With r²SCAN, we obtain for CaPtGe [P21/c] a formation energy per atom of -1.0 eV atom⁻¹.
Calculations on tetragonal ZnMn2O4 [I41/amd, No. 141] with r2SCAN+U yield a formation energy per atom of -2.0 eV atom⁻¹. In experiments on it, the formation enthalpy is -1337 kJ/mol, or -1.9796 eV/atom (hetaerolite, 298.15 K).
Calculations on tetragonal Pd14AlSn [P4/mmm, No. 123] with r²SCAN yield a formation energy per atom of -0.3 eV atom⁻¹.
With r2SCAN+U, we obtain for rhombohedral CrV6Sb3O24 [R3, No. 146] a formation energy per atom of -2.1 eV atom⁻¹.
With r2SCAN+rVV10, we obtain for U2SeS3 [R-3m] a formation energy per atom of -1.6 eV atom⁻¹.
Calculations on monoclinic NaFe(PO4)F [C2/c, No. 15] with r2SCAN+U yield a formation energy per atom of -2.4 eV atom⁻¹.
With r²SCAN, we obtain for tetragonal Nd2Cu2O2SeS [P4mm, No. 99] a formation energy per atom of -2.2 eV atom⁻¹.
With r²SCAN, we obtain for tetragonal Gd10S19 [P42/n, No. 86] a formation energy per atom of -2.1 eV atom⁻¹.
With r²SCAN, we obtain for trigonal In3Ga8Sn [P3m1, No. 156] a formation energy per atom of 0.1 eV atom⁻¹.
With r2SCAN+U, we obtain for orthorhombic CaMg14CrO16 [Pmmm, No. 47] a formation energy per atom of -2.9 eV atom⁻¹.
With r2SCAN+rVV10, we obtain for triclinic AgCuCl6 [P-1, No. 2] a formation energy per atom of -0.5 eV atom⁻¹.
With r²SCAN, we obtain for cubic NaBi2Sb3O11 [Pn-3, No. 201] a formation energy per atom of -1.6 eV atom⁻¹.
Calculations on tetragonal Hf2MnCo5B2 [P4/mbm, No. 127] with r²SCAN yield a formation energy per atom of -0.5 eV atom⁻¹.
Calculations on orthorhombic Mg2Pd5Al [Pbam, No. 55] with r²SCAN yield a formation energy per atom of -0.8 eV atom⁻¹.
Calculations on monoclinic Ca4Ni3C4N [C2/m, No. 12] with r²SCAN yield a formation energy per atom of -0.4 eV atom⁻¹.
Calculations on TmNiSn [Pnma] with r²SCAN yield a formation energy per atom of -0.7 eV atom⁻¹.
Calculations on RbLi2AsSe4 [I-42m] with r2SCAN+rVV10 yield a formation energy per atom of -0.9 eV atom⁻¹.
Calculations on MgRhAuZn [Pmmm] with r²SCAN yield a formation energy per atom of -0.5 eV atom⁻¹.
With r²SCAN, we obtain for cubic Ta6RhAu [Pm-3, No. 200] a formation energy per atom of -0.2 eV atom⁻¹.
Calculations on rhombohedral La2PTe [R-3m, No. 166] with r2SCAN+rVV10 yield a formation energy per atom of -1.9 eV atom⁻¹.
With r2SCAN+rVV10, we obtain for TlLaSe2 [R-3m] a formation energy per atom of -1.6 eV atom⁻¹.
With r²SCAN, we obtain for W5Mo6Cr [Immm] a formation energy per atom of 0.0 eV atom⁻¹.
Calculations on monoclinic SrFeF5 [P21/c, No. 14] with r2SCAN+U yield a formation energy per atom of -3.3 eV atom⁻¹.
Calculations on rhombohedral SrCa2WO6 [R3, No. 146] with r²SCAN yield a formation energy per atom of -3.0 eV atom⁻¹.
Calculations on orthorhombic Ag2Te [Pmmn, No. 59] with r²SCAN yield a formation energy per atom of -0.1 eV atom⁻¹. In the lab, Ag2Te (P21/c) shows a formation enthalpy of -37.3 kJ/mol.
Calculations on monoclinic MgCu2Au8 [C2/m, No. 12] with r²SCAN yield a formation energy per atom of -0.2 eV atom⁻¹.
With r²SCAN, we obtain for cubic NiGaSi [F-43m, No. 216] a formation energy per atom of -0.4 eV atom⁻¹.
With r²SCAN, we obtain for CaCu4Ga6 [P-6m2] a formation energy per atom of -0.2 eV atom⁻¹.
With r2SCAN+rVV10, we obtain for monoclinic Ba4PbAt4 [C2/m, No. 12] a formation energy per atom of -1.5 eV atom⁻¹.
With r²SCAN, we obtain for monoclinic Mn2FeGaN [C2/m, No. 12] a formation energy per atom of -0.3 eV atom⁻¹.
With r²SCAN, we obtain for monoclinic CaAs2O6 [C2/c, No. 15] a formation energy per atom of -1.9 eV atom⁻¹.
Calculations on LiCdGaF6 [P-31c] with r²SCAN yield a formation energy per atom of -2.9 eV atom⁻¹.